Simulation summary

Crystal, Symmetry, System, experiment, Method, Atomic volume [Å3/atom]
anorpiment (As2S3), P-1, at 1 GPa, As2S3 (P-1) at ambient pressure: volume = 24.42 Å³/atom (diffraction), PET-OMAD-S+D3(BJ) (machine-learned potential), 20
La4Bi3Te, P2/c, -, -, r2SCAN+rVV10, 36